Task: estimate the DFT (LDA) result for monoclinic ordered InP₀.₅Sb₀.₅(001) surface (space group P2₁/m, #11) (10.8 Å thick film) (remark: doubtful: it includes the strain energy of another functional's geometry).
Answer: specific surface energy 0.30 J m-2

Task: estimate the MACE-MPA-0 (machine-learned potential) result for orthorhombic Ta₄TiC₅ (space group Immm, #71).
Answer: volume 11.0 Å^3/atom

Q: What does r2SCAN+rVV10 give for a neutral V(Fe) center in tetragonal HfFe₄Ge₂ (space group P4₂/mnm, #136) (supercell of 28 atoms)?
A: The electronic density of states near the Fermi level (within about 0.4 eV) is 0.592 states/eV per atom, the spin polarisation near the Fermi level is -27.07 %, the net magnetic moment of the simulation cell (spin only) is 36.88 Bohr magnetons and the maximum local spin moment is 2.852 Bohr magnetons.

Q: What does DFT (LDA) give for a C(S) center in 2H-WS₂ (site fraction 1/16) (remark: doubtful: it includes the strain energy of another functional's geometry)?
A: The ΔE_sub is 4.04 eV.

Q: What does rev-vdW-DF2 give for a neutral Al vacancy (site 1 of 2) in La3Al4Si6 (space group P-3m1) (52-atom cell, from the pure elements) (remark: doubtful: it includes the strain energy of another functional's geometry)?
A: The formation energy is 1.23 eV.

Task: estimate the DFT-PBEsol result for a neutral V(In) center (site 2 of 5) in monoclinic In₅GaAs₂Sb₄ (space group Pm, #6) (supercell of 24 atoms).
Answer: mean outward displacement of first-shell atoms from the defect site -0.392 Å and maximum change in position of a host atom 1.014 Å

Q: What does DFT-r2SCAN give for the (110) surface of Tl2RuCl2Br4 (space group C2/m) (22.6 Å film)?
A: The ionization energy is 6.08 eV.

Q: What does DFT (LDA) give for hexagonal Co(0001) surface (space group P6/mmm, #191) (11.2 Å thick film)?
A: The net magnetic moment μ is 1.59 μB/atom.

Task: estimate the r2SCAN+rVV10 result for tetragonal CaCo₂SiP(100) surface (space group I4mm, #107) (5.7 Å thick film).
Answer: specific surface energy 2.00 J m-2

Q: What does DFT (LDA) give for orthorhombic Sc₂Ni₂Si (space group Immm, #71)?
A: The electronic density of states near the Fermi level (within about 0.4 eV) is 0.774 states/eV per atom.

Task: estimate the PET-OMat-S (machine-learned potential) result for a neutral V(La) center (site 2 of 5) in tetragonal La₁₂AgAl₃ (space group P4/mmm, #123) (32-atom cell, chemical potentials of the pure elements) (remark: doubtful: the cell's symmetry or starting geometry may have kept it from a lower structure).
Answer: formation energy 0.99 eV

Task: estimate the DFT-PBEsol result for a neutral V(Ag) center (site 2 of 4) in monoclinic Ca₃Ag₈Ga (space group Cm, #8) (supercell of 36 atoms).
Answer: electronic density of states near the Fermi level (within about 0.4 eV) 0.420 states/eV per atom

Q: What does DFT-r2SCAN give for a Re(Si) center in hexagonal Co₃Si (space group P6₃/mmc, #194) (site fraction 1/6)?
A: The a-axis lattice constant is 4.918 Å, the c-axis length is 3.933 Å, the doped-site bond distance d_avg, averaged over the 12 nearest neighbours is 2.463 Å and the change in average atomic volume is 1.667 %.

Task: estimate the DFT-PBEsol result for Ru substituting for Si in chalcopyrite ZnSiP2 (space group I-42d) (1 in 10).
Answer: calculated largest Eg near the Fermi energy 0.760 eV and calculated HOMO-LUMO gap 0.760 eV
In the lab, ZnSiP2 (chalcopyrite, I-42d) shows a band gap of 2.1 eV (earlier experiments on single crystals).

Task: estimate the optPBE-vdW result for a Ru(Fe) center (next to 4 B, 5 Co, 3 Fe and 3 Ni) in monoclinic Fe₃Co₄NiB₄ (space group Cm, #8) (site fraction 1/9) (remark: doubtful: it includes the strain energy of another functional's geometry).
Answer: ΔE_sub 0.61 eV

Task: estimate the PBEsol+DMFT result for the (110) surface of L10 CoNi (space group P4/mmm) (10.3 Å film).
Answer: maximum dynamically screened moment of a d shell in the paramagnetic state 1.675 Bohr magnetons and largest instantaneous d-electron local moment 1.891 Bohr magnetons

Task: estimate the DFT (LDA) result for a Pb(In) center in rhombohedral InSnBr₃ (space group R3c, #161) (site fraction 1/6) (remark: doubtful: it includes the strain energy of another functional's geometry).
Answer: ΔE_sub 0.89 eV

Task: estimate the DFT-r2SCAN result for SrAg3Ga (space group I4mm).
Answer: volume 22.7 Å^3/atom

Task: estimate the M08-SO result for a Nb(Zn) center in B1 ZnO (site fraction 1/16) (remark: doubtful: the moment doesn't fit the electron count, so bands are partly filled on this k-mesh).
Answer: calculated largest Eg near the Fermi energy 3.917 eV, calculated HOMO-LUMO gap 0.000 eV, net magnetic moment of the simulation cell (spin only) 2.75 Bohr magnetons and maximum local spin moment 2.009 Bohr magnetons
Experiment gives undoped ZnO (phase not stated) a band gap of 3.37 eV (intrinsic ZnO).

Q: What does DFT-r2SCAN give for a Zn(Pd) center in hexagonal Pd₃Au₃Ga₂ (space group P6̄2m, #189) (site fraction 1/9) (remark: doubtful)?
A: The ΔE_sub is 0.67 eV.

Task: estimate the MACE-MPA-0 (machine-learned potential) result for the (101) surface of V4FeGe3 (space group I4/mcm) (8.5 Å film).
Answer: specific surface energy 1.66 J m-2

Q: What does r2SCAN+rVV10 give for Nb2CrCo (space group P4/mmm) (remark: doubtful: a missing or small moment may come from starting with too little spin, or none)?
A: The volume is 14.2 Å^3/atom.

Q: What does DFT (LDA) give for hexagonal CuGe(101̄0) surface (space group P6₃/mmc, #194) (13.1 Å thick film)?
A: The WF is 4.63 eV.

Task: estimate the DFT-HSE06 result for orthorhombic ordered Cd₀.₇₅Hg₀.₂₅Se₀.₅Te₀.₅ (space group Amm2, #38).
Answer: calculated largest Eg near the Fermi energy 0.842 eV and calculated HOMO-LUMO gap 0.842 eV

Task: estimate the DFT-HSE06 result for Pb2TeO5 (space group C2/m).
Answer: directionally averaged hole effective mass (harmonic mean) 1.340 mₑ

Task: estimate the DFT-HSE06 result for tetragonal Li₂BaSiTe₄(100) surface (space group I4̄2m, #121) (11.2 Å thick film).
Answer: calculated direct band gap 1.992 eV

Q: What does r2SCAN+D3(BJ)-ATM give for orthorhombic HfWTi₂O₈ (space group Cmmm, #65)?
A: The formation energy per atom is -3.07 eV/atom.

Task: estimate the r2SCAN+rVV10 result for CoPdAu2In (space group P3m1).
Answer: electronic density of states near the Fermi level (within about 0.4 eV) 0.462 states/eV per atom and maximum local spin moment 2.141 Bohr magnetons

Task: estimate the DFT-PBEsol result for MgZrPdCu (space group F-43m).
Answer: volume 16.4 Å^3/atom

Task: estimate the DFT-HSE06 result for trigonal ZrGe₂O₆(101̄0) surface (space group P3̄1m, #162) (12.7 Å thick film).
Answer: calculated direct band gap 4.704 eV

Task: estimate the DFT-r2SCAN result for a Cr(Al) center in orthorhombic YAlO₃ (site fraction 1/8).
Answer: net magnetic moment of the simulation cell (spin only) 3 Bohr magnetons and maximum local spin moment 2.499 Bohr magnetons

Q: What does DFT-r2SCAN give for a Cl(O) center (site 1 of 4) in alpha-Cu₂As₂O₇ (site fraction 1/28) (remark: not the ground state)?
A: The net magnetic moment of the simulation cell (spin only) is 7 Bohr magnetons and the maximum local spin moment is 0.662 Bohr magnetons.